| Formula | Space group | System | Functional | Remark | Result | measured |
|---|---|---|---|---|---|---|
| orthorhombic Cs2Li2HfSe4 | C222, No. 21 | barium dopant on a cesium site, substitution level 1/8 | HISS | - | computed width of the largest electronic gap close to EF 3.035 eV; computed E_LUMO − E_HOMO 0.600 eV; net spin magnetic moment per cell 1 Bohr magnetons; maximum site-projected spin moment 0.173 Bohr magnetons | - |
| Sc3Ir2In3 | P-62m | neutral In vacancy, 24-atom cell | HSE | - | density of electronic states g(E) within roughly 0.4 eV on either side of the Fermi level 0.494 states/eV per atom | - |
| tetragonal Y5Ir4Ni | P4/mmm, No. 123 | (110) surface, 9.4 Å thick | GAM | - | WF 3.42 eV | - |
| Fr2MoOCl5 | I4mm | (100) surface, 10.9 Å film | HSEsol | - | ionization energy 6.63 eV | - |
| rhombohedral Ta4Nb3C7 | R-3m, No. 166 | titanium dopant on a tantalum site (site 1 of 2), 8.33% Ti doping | GGA-PBEsol | - | density of electronic states g(E) within roughly 0.4 eV on either side of the Fermi level 0.329 states/eV per atom | - |
| rhombohedral Y4Pd2Ag | R-3m, No. 166 | (10-11) surface, 4.2 Å thick | HSE | - | WF 2.50 eV | - |
| Mo2NiAl9 | P1 | - | GGA-PBEsol | - | density of electronic states g(E) within roughly 0.4 eV on either side of the Fermi level 0.466 states/eV per atom | - |
| LuOBiS2 | P4/nmm | - | r2SCAN+D3(BJ) | - | volume per atom 20.8 Å³ per atom | - |
| tetragonal CrTi2Ge2 | P4/mbm, No. 127 | zirconium dopant on a titanium site, substitution level 1/12 | HSE | - | substitutional energy -0.12 eV | - |
| AsO2 | Pnma | sheet, 2 layers | rev-vdW-DF2 | - | ionization energy 8.78 eV | - |
| KLi2AsBr6 | R-3 | (10-10) surface, 7.7 Å film | HSE | - | computed band-gap energy 2.30 eV | - |
| FeSi-type RuSi | P213 | - | WC | - | computed width of the largest electronic gap close to EF 0.226 eV; computed E_LUMO − E_HOMO 0.226 eV | band gap 0.26 eV (electrical transport) |
| orthorhombic K2CrOF5 | Cmcm, No. 63 | sulfur dopant on a fluorine site (site 2 of 3), 10% S doping | optB86b-vdW+U | - | net spin magnetic moment per cell 3 Bohr magnetons; maximum site-projected spin moment 1.368 Bohr magnetons | - |
| orthorhombic BaAu2P4 | Fddd, No. 70 | (100) surface, 4.9 Å thick | rev-vdW-DF2 | - | computed Eg^dir 0.557 eV | - |
| orthorhombic TaCoSi | Pnma, No. 62 | - | r²SCAN | - | density of electronic states g(E) within roughly 0.4 eV on either side of the Fermi level 0.392 states/eV per atom | - |
| Y2Sc2Cu4O4TeSe3 | I4mm | - | MS0 | doubtful: it includes the strain energy of another functional's geometry | mixing energy relative to YScCu2O2Se2 and YScCu2O2Te2 in the P4mm structure -0.279 meV atom⁻¹ | - |
| tetragonal Sc5RuPd4 | P4/mmm, No. 123 | (110) surface, 4.6 Å thick | BEEF-vdW | doubtful: it includes the strain energy of another functional's geometry | surface energy σ 1.32 J m⁻² | - |
| RbNaPb2SbAs | Cm | - | HSE | - | volume per atom 34.6 Å³ per atom | - |
| orthorhombic TaMoRh8 | Cmmm, No. 65 | - | r2SCAN+rVV10 | - | density of electronic states g(E) within roughly 0.4 eV on either side of the Fermi level 1.060 states/eV per atom; mixing energy relative to MoRh4 and TaRh4 in the I4/mmm structure -13.38 meV atom⁻¹ | - |
| orthorhombic InGaAsSb | I212121, No. 24 | germanium dopant on an arsenic site, 25% Ge doping | GGA-PBEsol | - | unit cell dimension a 6.069 angstrom; cell parameter along the b axis 6.067 angstrom; lattice constant c 12.27 angstrom; average distance from the impurity site to the 4 nearest atoms 2.537 angstrom; per-atom volume change ΔV/V0 -0.138 % | - |
| cubic MgScNi4 | F-43m, No. 216 | manganese dopant on a nickel site, substitution level 1/16 | HSE | doubtful: it includes the strain energy of another functional's geometry | substitutional energy -0.23 eV | - |
| rhombohedral Sc3Ti5N8 | R-3m, No. 166 | - | SevenNet-0 (machine-learned potential) | - | elastic stiffness c44 142.8 GPa; highest Γ-point phonon frequency of the simulation cell 566.2 cm^-1; isotropic Poisson ratio (VRH) 0.292; longitudinal acoustic velocity (polycrystalline average) 8.982 km s⁻¹; transverse elastic wave velocity in the polycrystal 4.866 km s⁻¹; elastic-constant Debye temperature TD 743.4 K | - |
| MgCd3Se4 | P3m1 | neutral Mg vacancy, 32-atom cell | mBEEF | - | net spin magnetic moment per cell 1.999 Bohr magnetons; maximum site-projected spin moment 0.389 Bohr magnetons | - |
| rhombohedral Pb4S2SeTe | R-3m, No. 166 | - | r2SCAN+rVV10 | doubtful | directional harmonic mean hole mass ⟨1/mh*⟩⁻¹ 0.129 m0 | - |